Q: What does r2SCAN give for Ac3 I2 O10 in I4/mmm?
A: The volume is 15.3 Å³/atom.

Q: What does r2SCAN+rVV10 give for Rb2PaPo3 in C2/m?
A: The volume is 43.2 Å³/atom.

Task: estimate the r2SCAN result for Al1 Au1 Cu2 in I4/mmm.
Answer: volume 13.6 Å³/atom

Q: What does r2SCAN give for Hf2ZrNiPd3As4 in Pm?
A: The volume is 17.6 Å³/atom.

Task: estimate the r2SCAN result for ordered Rb<sub>0.75</sub>Li<sub>0.25</sub>Pb in Cmcm.
Answer: volume 39.6 Å³/atom

Task: estimate the r2SCAN result for Ge3 Li8 Zn2 in R-3c.
Answer: volume 15.1 Å³/atom
As measured, Ge3 Li8 Zn2 (R3c) has a volume of 15.49 Å³/atom (diffraction).

Q: What does r2SCAN give for Ca2 Ga3 Ir4 Mg1 in P-4m2?
A: The volume is 18.4 Å³/atom.

Q: What does r2SCAN give for Si4 Y5 in P4<sub>1</sub>2<sub>1</sub>2?
A: The volume is 23.4 Å³/atom.

Q: What does r2SCAN+rVV10 give for ordered Mg<sub>0.25</sub>Hg<sub>0.75</sub>Br<sub>2</sub> in R-3m?
A: The volume is 28.9 Å³/atom.

Task: estimate the r2SCAN result for Sc3 Zn2 Zr1 in P4/mmm.
Answer: volume 20.4 Å³/atom

Task: estimate the r2SCAN+rVV10 result for Ba2 La4 O2 Sb3 in I4/mmm.
Answer: volume 30.3 Å³/atom

Task: estimate the r2SCAN result for D03 Fe3Ga in Fm-3m.
Answer: volume 12.2 Å³/atom
When Fe3Ga (Pm-3m) is measured, the volume is 12.45 Å³/atom (diffraction).

Task: estimate the r2SCAN result for Hf2 Nb1 Sn1 in P4/mmm.
Answer: volume 20.4 Å³/atom

Q: What does r2SCAN give for Ag1 Cu1 Zn6 in P4/mmm?
A: The volume is 13.9 Å³/atom.

Task: estimate the r2SCAN result for Au1 Hf1 Pt2 in P4/mmm.
Answer: volume 17.1 Å³/atom

Q: What does r2SCAN give for As4 Ca3 Cu1 Pt3 in Pmmm?
A: The volume is 19.7 Å³/atom.

Task: estimate the r2SCAN+rVV10 result for Rb2CdZn2S4 in C2/m.
Answer: volume 23.9 Å³/atom

Task: estimate the r2SCAN result for B1 Fe1 Ta4 in P4/mcc.
Answer: volume 14.7 Å³/atom

Q: What does r2SCAN give for N8 Ti7 W1 in Fm-3m?
A: The volume is 9.5 Å³/atom.

Task: estimate the r2SCAN+rVV10 result for K1 Np1 Rh1 Se3 in P2<sub>1</sub>/m.
Answer: volume 27.6 Å³/atom

Q: What does r2SCAN give for B2 Co2 Y1 in P-1?
A: The volume is 11.9 Å³/atom.
Experimentally, B2 Co2 Y1 (I4/mmm) has a volume of 11.84 Å³/atom (diffraction).

Q: What does r2SCAN give for Co1 Fe7 in Im-3m?
A: The volume is 11.5 Å³/atom.

Q: What does r2SCAN+rVV10 give for Cl1 F1 O1 Ru1 in Imm2?
A: The volume is 14.9 Å³/atom.

Q: What does r2SCAN give for Ga12 Sn1 Y4 in Im-3m?
A: The volume is 19.9 Å³/atom.

Task: estimate the r2SCAN+U result for B2 Cs2 O6 U1 in R-3m.
Answer: volume 16.9 Å³/atom

Task: estimate the r2SCAN result for As2 Ce1 O2 Y1 Zn2 in P4mm.
Answer: volume 17.8 Å³/atom

Q: What does r2SCAN give for La3 Sn2 in P4/mbm?
A: The volume is 33.7 Å³/atom.

Task: estimate the r2SCAN result for F1 H1 K2 in R-3m.
Answer: volume 20.4 Å³/atom

Q: What does r2SCAN give for F8 Hg2 Na3 in C2/m?
A: The volume is 14.3 Å³/atom.

Task: estimate the r2SCAN result for Ag1 Au3 Si1 in Amm2.
Answer: volume 18.6 Å³/atom

Task: estimate the r2SCAN+U result for FrUBr6 in R-3m.
Answer: volume 43.0 Å³/atom

Q: What does r2SCAN+rVV10 give for Cu1 K1 Rb4 Sb2 in R-3m?
A: The volume is 38.4 Å³/atom.